NaI3Br3 (space group P1); DD-RSH-CAM with spin-orbit coupling; calculated bandgap energy: 2.56 eV
LiSrGaN2 (space group P21/c); r2SCAN+rVV10; calculated bandgap energy: 2.42 eV
Ca2SiC2 (space group Ibam); HSE06 hybrid DFT; calculated bandgap energy: 1.11 eV
Ruddlesden–Popper K2SrTa2O7; HSE06 hybrid DFT; calculated bandgap energy: 3.63 eV [experiment: band gap = 3.8 eV (powder, diffuse reflectance)]
cadmium tin phosphide (space group Pna21); r2SCAN meta-GGA; calculated bandgap energy: 0.90 eV [experiment: CdSnP2 (I-42d): band gap = 1.23 eV (77 K, direct, A transition, photoluminescence)]
KSnGeH (space group P3m1); G0W0 with spin-orbit coupling; calculated bandgap energy: 1.06 eV
α-BaZr(PO4)2 (space group C2/m); DD-r2SCANH with spin-orbit coupling; calculated bandgap energy: 8.27 eV
silver fluoride (space group Cmcm); HSE06 hybrid DFT; calculated bandgap energy: 1.04 eV [experiment: AgF (Fm-3m): band gap = 2.8 eV (4.8 K)]